Calculated properties

With EAM (force field), we obtain for Co1 Ni3 Pt1 in R3m a bulk elastic modulus of 180 GPa. Calculations on Ni2 Pd2 Pt1 Zr1 in Imm2 with DFT-r2SCAN yield a bulk elastic modulus of 206 GPa. With SevenNet-l3i5 (machine-learned potential), we obtain for Ba1 F8 Mo2 in Immm (remark: not the ground state) a bulk elastic modulus of 41 GPa. Calculations on Ba4 Ca4 Cd3 Zn1 in Cm with PET-OMAD-S (machine-learned potential) yield a bulk elastic modulus of 14 GPa. Calculations on Br2 Cd1 Cl2 Rb2 in I4/mmm with DFT-PBEsol yield a bulk elastic modulus of 20 GPa. Calculations on Bi1 Sc2 Te1 in R-3m with PET-MAD-S 1.6 (machine-learned potential) yield a bulk elastic modulus of 59 GPa. With DFT-PBEsol, we obtain for Al1 Au1 Hf1 in P6_3/mmc a bulk elastic modulus of 143 GPa. Calculations on Cd2MnNbO6 in C2 with MACE-MPA-0 (machine-learned potential) (remark: not the ground state) yield a bulk elastic modulus of 115 GPa. With DFT-PBEsol, we obtain for Ru1 Ti3 in Fm-3m a bulk elastic modulus of 143 GPa. Calculations on CaCu2Zn2 in I4/mmm with SevenNet-0 (machine-learned potential) yield a bulk elastic modulus of 61 GPa. Experimentally, Ga2 Se1 Te2 (defect zincblende, semi-periodic 2D vacancy structures, F-43m) has a bulk modulus of 40.5 GPa (powder, 300 K, high-pressure X-ray diffraction in diamond anvil cell). With PET-OMat-S (machine-learned potential), we obtain for Ga2 Se1 Te2 in Cm a bulk elastic modulus of 21 GPa. With DFT-PBEsol, we obtain for Mg1 Sn5 Te6 in C2/m a bulk elastic modulus of 47 GPa. Calculations on Ti2NiPtGe2 in P-4m2 with DFT-r2SCAN yield a bulk elastic modulus of 162 GPa. Calculations on Br1 Cl3 Cs1 H2 Rb1 in C2 with DFT-HSE06 yield a bulk elastic modulus of 10 GPa. Calculations on CaZn4Si3 in P4/mmm with PET-OMAD-S (machine-learned potential) yield a bulk elastic modulus of 77 GPa. In the lab, BaTe (Fm-3m) shows a bulk modulus of 34.1 GPa (298 K, isothermal). Calculations on rock-salt barium telluride in Fm-3m with PET-MAD-S 1.6 (machine-learned potential) yield a bulk elastic modulus of 30 GPa. Calculations on Al2 Co3 W1 in P4/mmm with PET-OMat-S (machine-learned potential) yield a bulk elastic modulus of 203 GPa. With PET-OMat-S (machine-learned potential), we obtain for Pd1 V2 in P4/nmm a bulk elastic modulus of 173 GPa. With PET-OMat-S (machine-learned potential), we obtain for Ge2 Mo2 Ti1 Zr1 in Pmn2_1 a bulk elastic modulus of 166 GPa. With PET-MAD-S 1.6 (machine-learned potential), we obtain for F3 In1 Tl1 in C2/m a bulk elastic modulus of 29 GPa. With PET-OMat-S (machine-learned potential), we obtain for Ca1 Co1 Ge2 Mn1 in I-4m2 a bulk elastic modulus of 86 GPa. With DFT-r2SCAN, we obtain for Cd1 Mg1 O6 Sn2 in R3 a bulk elastic modulus of 153 GPa. Calculations on Ba5 O8 Sr1 Zr1 in Immm with DFT-r2SCAN yield a bulk elastic modulus of 82 GPa. Calculations on La2AgF8 in C2/m with SevenNet-l3i5 (machine-learned potential) yield a bulk elastic modulus of 33 GPa. Calculations on Cl2 H1 La1 in R3m with PET-OMAD-S+D3(BJ) (machine-learned potential) yield a bulk elastic modulus of 41 GPa. Calculations on MgLi2SiS4 in I-42m with optB88-vdW yield a bulk elastic modulus of 44 GPa. With PET-OMat-S (machine-learned potential), we obtain for Ge2 Ni4 Si2 Zr3 in Immm a bulk elastic modulus of 154 GPa. Calculations on Ir3 Mo1 Ta2 in Pmc2_1 with MACE-MPA-0 (machine-learned potential) yield a bulk elastic modulus of 289 GPa. With PET-OMat-S (machine-learned potential), we obtain for Co4 Ge3 Si1 in Cm a bulk elastic modulus of 158 GPa. With MACE-MPA-0 (machine-learned potential), we obtain for RbLi2YCl6 in R-3 a bulk elastic modulus of 13 GPa. With SevenNet-0 (machine-learned potential), we obtain for Ba6 N6 O1 Ru2 in R-3 a bulk elastic modulus of 34 GPa. With PET-OMAD-S (machine-learned potential), we obtain for Ge3 Mg4 N8 Sn1 in P1 a bulk elastic modulus of 143 GPa.